Simulation summary

Crystal  Symmetry  System  experiment  Theory  Remark  Result
Cd3SeTe2  P3m1  P3m1 order with 17% unlike pairs  -  PBE  -  volume 34 Å³ per atom
monoclinic Ti$_2$TaNbO$_8$  Pm, No. 6  +0.8% biaxial strain parallel to (100)  -  PBE  doubtful  density of states within about 0.4 eV of the Fermi level 0.477 states/eV per atom
orthorhombic PdPtSn$_2$  Pmn2$_1$, No. 31  sheared by +1.5% between the [010] and [100] axes  -  revPBE  -  calculated band gap 0.0 eV
trigonal TiPI  P3m1, No. 156  -  -  vdW-DF2  -  hole mass (harmonic mean over directions) 0.538 m_e; shear modulus (Hill average) 15.53 GPa; Young's modulus (Hill average) 39.40 GPa; elastic constant C11 86.75 GPa; elastic constant C12 23.27 GPa
Sn3SiC4  P-43m  -  -  HSE06  -  calculated band gap 2.4 eV
orthorhombic PtPdGeSi  Pmc2$_1$, No. 26  +1.6% uniaxial strain parallel to [001]  -  PBEsol  -  calculated band gap 0.0 eV
TaNb3O8  Cmmm  +1% biaxial strain in the (001) plane  -  SevenNet-l3i5 (machine-learned potential)  -  energy relative to the unstrained cell 2.275 meV/atom; mean in-plane stress, positive in tension 2.996 GPa
cubic Ca$_3$Ga  Fm$\bar{3}$m, No. 225  -  -  PBEsol  -  density of states within about 0.2 eV of the Fermi level 0.716 states/eV per atom; mean Fermi velocity 3.765 10⁵ m/s
Sc4YN5  I4/mmm  +1% uniaxial strain along [001]  -  PBEsol  -  mean transverse strain -0.195 %
FeTeO4  Cmmm  -  -  LDA  not the ground state  magnetic moment 0.7 μB per atom
V2Se5  I4/mmm  at 2 GPa  -  PET-MAD-S 1.6 (machine-learned potential)  -  volume 33 Å³ per atom
tetragonal Ga$_3$AlAs$_4$  I$\bar{4}$2m, No. 121  +2% uniaxial strain parallel to [100]  Ga0.75Al0.25As (alloy, F-43m): band gap 1.81 eV (film, 300 K, direct, reflectivity)  HSE06@PBE  -  calculated smallest direct gap 1.368 eV
tetragonal La$_2$Mn$_2$O$_3$Se$_2$  I4/mmm, No. 139  -1% uniaxial strain parallel to [100]  unstrained La2Mn2O3Se2 (I4/mmm): optical gap 1.56 eV (single crystal, dark exciton)  PBEsol  doubtful: the gap is so narrow that the bands may be crossed or inverted  calculated band gap 0.1 eV
GeTiSe4  Cmmm  -  -  PBE  -  formation energy -0.5 eV per atom
Cu  Fm-3m  -  bulk modulus 140 GPa (fcc)  WC  doubtful  bulk modulus 176 GPa
orthorhombic Cd$_2$Zn$_2$Se$_3$Te  Pmm2, No. 25  -  -  HSE06@PBE  -  calculated smallest direct gap 1.140 eV